Computed values

Within DFT-LDA, the (0001) GeSi5 surface [R32] (H-terminated 12.7 Å slab) is found to have a surface energy γ relative to the bulk crystal and gas-phase H2 of 0.041 J m⁻².
Within hybrid DFT (HSE06), a magnesium-for-silver substitution (site 1 of 2) in Pt5Ag3 [C2/m] (site fraction 1/9) is found to have a density of states within about 0.4 eV of the Fermi energy of 0.568 states/eV per atom.
the (11-20) tristrontium dibismuthide surface [P-3m1] (5.6 Å thick film) was studied in PET-OMAD-S (machine-learned potential), where its surface energy σ equals 0.45 J m⁻².
Within DFT (r2SCAN), F substituting for Cl in a sheet of ZrSe2Cl2 (8.33% F) is found to have an electron affinity of 4.35 eV.
Within r2SCAN+SOC, the (010) ZrTiTe3 surface [P2_1/m] (7.6 Å thick film) is found to have an electron affinity of 4.57 eV.
the (0001) Pt3Al2 surface [P6_3/mmc] (19.4 Å thick film) was studied in hybrid DFT (HSE06), where its density of states within about 0.2 eV of the Fermi energy equals 0.224 states/eV per atom.
Within r2SCAN+SOC, a silicon-for-germanium substitution in SrMg6Ge2 [P4/mmm] (site fraction 1/8) is found to have a density of states within about 0.4 eV of the Fermi energy of 0.307 states/eV per atom.
The neutral selenium vacancy (site 1 of 5) in ordered In0.5Ga0.5S0.375Se0.625 [P3m1] (48-atom supercell) was studied in rVV10, where its calculated largest energy gap near the Fermi level equals 0.246 eV and its calculated energy gap between occupied and unoccupied states equals 0.246 eV.
A film, in (10-10) orientation, of Fe6Co5Ni (≈10-Å-thick layer, film plane {211} in the underlying cubic frame, outermost Fe exchanged for Pt) was studied in DFT (PBEsol), where its workfunction equals 4.95 eV.
the (110) AgCu4 surface [I4/mmm] (3.8 Å thick film) was studied in hybrid DFT (HSE06), where its workfunction equals 4.59 eV.
Experiment gives Ti2N (P42/mnm) a formation enthalpy of -397.4 kJ/mol (handbook value quoted as experimental). Within DFT (r2SCAN), epsilon-dititanium nitride is found to have an E_f of -1.47 eV/atom.
Within r2SCAN+D3(BJ), Cu2TeCl6 [R-3] (remark: doubtful) is found to have a reciprocal of the direction-averaged inverse hole effective mass of 3.508 mₑ.